First-principles data

r2SCAN shifted to the HSE06 gap gives Ca₁₀P₆O₂₄S (P-3, #147) a static refractive index n(0) of 1.71, an ε_inf of 2.94, a real refractive index (589 nm) of 1.73, a long-wavelength birefringence of 0.010, a birefringence (λ = 589 nm) of 0.012 and an Abbe number of 55. r2SCAN predicts that Cu₈AgSe₆ (R-3, #148) has a C_abs/V of a small sphere in water (400–700 nm) of 11 μm²/μm³ and a C_abs/V of a small sphere in water (700–1350 nm) of 12 μm²/μm³. r2SCAN gives MoV₂ (C2/m, #12) a closest V–V contact distance of 2.56 Å and a nearest-neighbour bond length d(V–Mo) of 2.59 Å. HSE06 gives Ga₄InCuSe₈ (P-42m, #111) a calculated electronic band gap of 1.4 eV. GW (G₀W₀@r2SCAN) gives MoLa₂O₆ (I4₁/acd, #142) a calculated electronic band gap of 4.8 eV. When it is measured, the optical gap is 3.65 eV (at an unstated temperature, by reflection spectroscopy, on a powder). HSE06 predicts that PuCuSrO₅ (C2/c, #15) has a calculated minimum vertical gap between the valence and conduction bands of 1.71 eV. r2SCAN+rVV10 predicts that Li2PbOsCl8 (P-1) has a ΔE to next VB (same spin) of 0.32 eV. r2SCAN+rVV10 predicts that TiCuTlTe₃ (P2₁/m, #11) has a mean Tl Bader volume of 30.2 Å3, a mean Cu Bader volume of 14.7 Å3, a mean Ti Bader volume of 11.0 Å3 and a mean Te Bader volume of 35.4 Å3. r2SCAN+rVV10 gives ScFr₂Te₃ (Cmcm, #63) a N(EF) of 0.092 per eV per atom. r2SCAN gives Zr2ZnSb3 (P-4m2) a magnitude of the Zn quadrupole coupling constant of 1.64 MHz and a highest NQR transition frequency for Zn of 0.491 MHz. r2SCAN+rVV10 predicts that SrPbCl4 (I41/amd) has a volume of 28 Å3/atom. r2SCAN+rVV10 gives C₁₂H₁₆Cl₂N₄Ni (P2₁/c, #14) a 2p orbital population per C atom (occupied states) of 2.8, a mean energy of the filled carbon 2p states measured from the valence band edge of -5.65 eV, a 3p orbital population per Cl atom (occupied states) of 5.7 and a mean energy of the filled chlorine 3p states measured from the valence band edge of -2.11 eV. r2SCAN+U predicts that Li₃Fe₂As₃O₁₂ (P2₁/c, #14) has a nearest-neighbour bond length d(As–O) of 1.66 Å, a nearest-neighbour bond length d(Fe–O) of 1.89 Å and a nearest-neighbour bond length d(Li–O) of 1.91 Å. r2SCAN predicts that Fe₄WSc (F-43m, #216) has a N(EF) including spin-orbit coupling of 0.80 per eV per atom and a cohesive energy with SOC of 4.93 eV per atom. r2SCAN gives Ce₂O₂S (P-3m1, #164) a mean Ce Bader volume of 18.8 Å3, a mean O Bader volume of 14.7 Å3 and a mean S Bader volume of 28.2 Å3. r2SCAN predicts that RhPdSr₂N₂ (Pmmm, #47) has a Drude plasma frequency of 4.73 eV, a √⟨v_F²⟩ of 6.62 ×10⁵ m/s, an electrical resistivity times electron MFP of 15.0 ×10⁻¹⁶ Ω m², an ωp,min of 1.30 eV, a max. plasma freq. of 6.11 eV and a resistivity–mean free path product along the best axis of 10.1 ×10⁻¹⁶ Ω m².